Calculated properties

HSE06 hybrid DFT run on MgCd4S3Se2 [R3m] finished: theoretical lowest direct bandgap = 1.941 eV
r2SCAN meta-GGA run on rock-salt CaO [Fm-3m], -1.2% biaxial strain in the (110) plane finished: V/N = 13.5 Å³ per atom [expt.: unstrained CaO (Fm-3m): volume = 13.95 Å³/atom (298 K, diffraction)]
vdW-DF2 run on CrPt5 [P4/mmm], -1% biaxial strain in the (001) plane (remark: doubtful) finished: E(ε) − E(0) = 2.695 meV per atom, average in-plane stress (σ_xx + σ_yy)/2 (tensile > 0) = -2.818 GPa
SevenNet-l3i5 (machine-learned potential) run on orthorhombic intermetallic HfNb3Pt8 [Immm, orthorhombic] finished: V/N = 16.8 Å³ per atom
r2SCAN meta-GGA run on monoclinic Ca2CPNIBr [Pm, monoclinic] finished: V/N = 27.0 Å³ per atom
PET-MAD-S 1.6 (machine-learned potential) run on rhombohedral ordered Al1.25Ga0.75NAs [R3m, rhombohedral] finished: V/N = 16.1 Å³ per atom
HISS run on tetragonal intermetallic Mn2Fe3Pd2Ni3 [P4/mmm, tetragonal], keeping the Mn2Fe3Co2Ni3 lattice finished: net spin moment = 1.90 μ_B/atom
r2SCAN+D3(BJ) run on monoclinic C10H6B2F4N4 [C2/m, monoclinic], P = 6 GPa (remark: doubtful) finished: reciprocal of the direction-averaged inverse hole effective mass = 4.321 m_0